DFT results

crystal & space group & observed & method & a-axis length [Å] & unit cell dimension c [Å] & density ρ [g/cm^3] & mean nearest-neighbour (NN) spacing [Å] \\
\hline
Ge3N4 & P31c & a = 8.202, c = 5.941 Å (powder), density 5.25 g/cm³ (α) & DFT (PBE) & 8.297 & 6.001 & 5.085 & 1.850 \\